First-principles data

MACE-MPA-0 (machine-learned potential) predicts that AlGa3P4 [Amm2, No. 38] has a ΔE_mix vs. P42/mnm AlP and P42/mnm GaP of -0.199 meV/atom.
r2SCAN meta-GGA gives BaNbP2O8 [C2/m, No. 12] (+1.5% uniaxial strain along [100]) a mean atomic volume of 14.8 Å³/atom.
rVV10 predicts that WMo3S6Te2 [P3m1, No. 156] (+1.2% biaxial strain in the (0001) plane) has a mean atomic volume of 20.8 Å³/atom.
Measurements on unstrained CdS (F-43m) find a volume of 24.81 Å³/atom (diffraction). vdW-DF-C09 gives rock-salt CdS [Fm-3m] (+3% uniaxial strain along [001]) a mean atomic volume of 20.3 Å³/atom.
DFT (PBEsol) gives Ti2Ag2NiCuZn2 [P-4m2, No. 115] a lowest zone-center optical phonon frequency (negative if imaginary) of 25.46 cm-1.
r2SCAN meta-GGA predicts that Cs2HfBr5I [I4mm, No. 107] (+1% uniaxial strain along [110]) has a lowest zone-center optical phonon frequency (negative if imaginary) of 22.28 cm-1, a ⟨ε∞⟩ of 3.215 and a mean long-wavelength refractive index of 1.793.
r2SCAN meta-GGA predicts that Sc6Sb2PS3 [C2/m, No. 12] has a N(E) within ~0.4 eV of EF of 0.413 states/eV per atom.
PET-OMat-S (machine-learned potential) gives Ca2La4CoNi3 [Cm, No. 8] a lowest zone-center optical phonon frequency (negative if imaginary) of 51.19 cm-1.
DFT (PBEsol) gives K2Sn2Se5S [P1, No. 1] a bulk modulus K of 17 GPa.
In experiments on unstrained ZnSe (F-43m), the band gap is 2.7 eV (bulk). HSE03 gives ZnSe [Fm-3m] (+1% biaxial strain in the (001) plane) a calculated bandgap energy of 0.00 eV.
PET-OMAD-S (machine-learned potential) predicts that Sr3SnSe4 [Pm-3m, No. 221] has a mean atomic volume of 28.9 Å³/atom.
HSE06 hybrid DFT predicts that In3Al2P3As2 [R3m, No. 160] has a lowest zone-center optical phonon frequency (negative if imaginary) of 40.57 cm-1.
Experimentally, CuAlS2 (I-42d) has a highest zone-centre phonon of 446 cm⁻¹ (single crystal, 300 K, Raman scattering). DFT (PBEsol) gives chalcopyrite copper aluminium disulphide (remark: without LO-TO splitting) a highest phonon wavenumber at q = 0 (without LO–TO splitting) of 436 cm-1.
CAM-B3LYP+SOC predicts that KLaTi2O6 [C2/m] (+2% uniaxial strain along [010], other dimensions held) has a calculated min. direct gap of 8.253 eV.
r2SCAN meta-GGA gives Mo2Cu3Ni [P-6m2] a mean atomic volume of 13.0 Å³/atom.
DFT (PBEsol) predicts that TiGe [Cmcm] has a calculated bandgap energy of 0.00 eV.